[PBE+D3(BJ)] NaH4BO4 (P21/c), at 0.5 GPa: V/N = 8.4 Å3/atom; vs lab value: NaH4BO4 (P21/c) at ambient pressure: volume 8.88 Å³/atom (diffraction)
[DFT-PBEsol] TiIrO4 (Cmmm): lattice constant a = 6.403 Å, b-axis lattice constant = 6.442 Å, lattice constant c = 3.058 Å, ρ = 8.007 g/cm^3, mean nearest-neighbour distance = 1.968 Å, shortest center-to-vertex distance in the Ti coordination polyhedron = 1.966 Å
[HSEsol] rhombohedral Br3CsGe: computed E_gap = 0.84 eV
[DFT-PBEsol] Al2O6PbTi (R32): directionally averaged hole effective mass (harmonic mean) = 1.569 m0
[DFT (LDA)] Ba2ZrSnO6 (Fm-3m) (remark: doubtful: it includes the strain energy of another functional's geometry): E_f = -3.21 eV atom⁻¹
[rev-vdW-DF2] Fe7Ru (P-6m2): V/N = 10.5 Å3/atom
[SevenNet-l3i5 (machine-learned potential)] Al2O6PbSn (R32): lowest q = 0 optical phonon frequency ν_opt (minus sign if imaginary) = -203.8 cm^-1
[PBE+D3(BJ)] NbSe2Te2W (P3m1): ρ = 8.413 g/cm^3, mean nearest-neighbour distance = 2.631 Å, lattice constant a = 3.451 Å, lattice constant c = 13.20 Å, average of the 6 shortest interatomic distances from the Nb site = 2.680 Å
[DFT-PBE] C2Hf3 (R3m): ρ = 12.34 g/cm^3, mean nearest-neighbour distance = 2.250 Å, lattice constant a = 3.302 Å, lattice constant c = 23.93 Å, mean first-shell distance ⟨R⟩ for the Hf site = 2.296 Å
[MACE-MPA-0 (machine-learned potential)] GeSe3Sn2 (P-3m1): E_f = -0.36 eV atom⁻¹
[SCAN] Fe2MnPt (P3m1) (remark: doubtful: it includes the strain energy of another functional's geometry): E_f = 0.02 eV atom⁻¹
[PBE+D3(BJ)] In3GaSe4 (P3m1), -2% biaxial strain in the (0001) plane: V/N = 27.4 Å3/atom
[GFN1-xTB (tight binding)] ordered Si0.5Sn0.5 (R-3m): V/N = 27.3 Å3/atom
[DFT-PBE] cubic O3PbV, opposite spins on successive (001) layers: V/N = 11.9 Å3/atom; vs lab value: O3PbV (P4mm): volume 13.53 Å³/atom (300 K, diffraction)
[DFT-r2SCAN] CoFe4Ni4Pt (Pm), +4.5% biaxial strain parallel to (001): mean density of states in a window of roughly ±0.2 eV centred on EF = 0.721 states/eV per atom, spin polarisation near the Fermi level = -59.72 %, largest single-site spin moment (m_max) = 3.156 μ_B
[MACE-MPA-0 (machine-learned potential)] ClCu (Fm-3m): E_f = -0.30 eV atom⁻¹; vs lab value: ClCu (cubic, F-43m): formation enthalpy -136 kJ/mol
[DFT (LDA)] corundum-type Ti2O3 (R-3c), +2% biaxial strain in the (10-10) plane (remark: doubtful): mean density of states in a window of roughly ±0.2 eV centred on EF = 0.487 states/eV per atom
[DFT-PBEsol] AuBr2ClCs (Cm), (100) plane strained biaxially by +2%, remaining dimensions unchanged: directionally averaged hole effective mass (harmonic mean) = 0.159 m0, strain-induced change in total energy = 2.644 meV atom⁻¹, average of the two in-plane principal stresses (tension taken as positive) = 0.716 GPa
[RPBE+D3] Bi5SbTe6 (P3m1), +1.5% biaxial strain in the (0001) plane (remark: doubtful: the gap is so narrow that the bands may be crossed or inverted): computed Eg (direct) = 0.106 eV
[MACE-MPA-0 (machine-learned potential)] GeI2LaY, 2D sheet, both in-plane lattice constants changed by -0.75%: strain-induced change in total energy = 0.863 meV atom⁻¹, average in-plane stress (tensile positive) = -0.556 N/m
[PBE+D3(BJ)] Al2PAs (R3m): directionally averaged hole effective mass (harmonic mean) = 0.291 m0
[DFT (LDA)] perovskite CoF3K: magnetic moment per atom = 0.60 μB/atom
[DFT-PBEsol] CdSe (F-43m), lattice fixed to that of CdS: signed birefringence (nε − nω) = 0.000; vs lab value: unstrained CdSe (P63mc): size of the birefringence 0.019 (single crystal, positive uniaxial)
[DFT-PBEsol] ordered Na0.5Li0.5Pd3 (C2/m), +2% biaxial strain parallel to (001): mean density of states in a window of roughly ±0.2 eV centred on EF = 1.111 states/eV per atom, strain-induced change in total energy = 4.791 meV atom⁻¹, average of the two in-plane principal stresses (tension taken as positive) = 2.681 GPa